First-principles data

LiMgCl2Br [P21/m], (010) surface, 5.6 Å film by r2SCAN meta-GGA => electron affinity 2.12 eV
intermetallic Fe3RhCo2 [P4/mmm, no. 123] by PET-OMat-S (machine-learned potential) => volume 12.2 Å³ per atom
cesium lithium magnesium sulfide CsLiMgS2 [C2/m, no. 12], phosphorus-on-sulfur substitution (5-fold site), 1 in 12 by DFT (PBEsol) => substitution energy 3.29 eV
copper mercury tin sulfide Cu2HgSnS4 [I-42m, no. 121] by BEEF-vdW => theoretical band gap 0.00 eV; vs lab value: band gap 0.9 eV (powder, diffuse reflectance)
MnBaP2Se8 [P-3, no. 147], (10-10) surface, 10.5 Å film by r2SCAN meta-GGA => mean distance to the nearest neighbour 2.330 Å, distance between the film's outermost nuclei 10.02 Å, shortest distance between two atoms 2.134 Å
YTaO4 [I41/amd] by r2SCAN meta-GGA => formation energy -3.46 eV per atom; vs lab value: YTaO4 (M' monoclinic, P2/c): formation enthalpy -2067 kJ/mol (powder, 298 K, oxide melt solution calorimetry with literature oxide enthalpies)
Pb4SSe2Te [C2/m], (001) surface, 21.3 Å film by r2SCAN meta-GGA => electron affinity 4.31 eV
calcium niobium platinum germanide Ca2NbPt3Ge4 [P-4m2, no. 115], neutral platinum-on-germanium antisite (site 2 of 3), 30-atom cell, from the pure elements by r²SCAN+SOC (remark: doubtful: it includes the strain energy of another functional's geometry) => formation energy 0.58 eV
MoSi5C6 [P3m1] by MS-PBEl => density of states within about 0.4 eV of the Fermi level 0.172 states/eV per atom
HfNb2Ir9 [P-3m1] by SevenNet-0 (machine-learned potential) => shear modulus (Hill average) 60.51 GPa, Young's modulus (Hill average) 169.9 GPa, highest zone-centre vibration of the computed cell 156.5 cm⁻¹, energy of mixing from NbIr3 and HfIr3 in the Pm-3m structure -9.329 meV/atom, Poisson's ratio (Hill average) 0.404, longitudinal speed of sound in a polycrystal 4.455 km/s
intermetallic Ag4Cu [Cmcm, no. 63], (100) surface, 4.0 Å film by DFT (PBEsol) => surface energy 1.21 J/m²
Ag5In2Sn2 [P-1], (010) surface, 10.2 Å film by r2SCAN meta-GGA (remark: doubtful) => density of states within about 0.2 eV of the Fermi level 0.266 states/eV per atom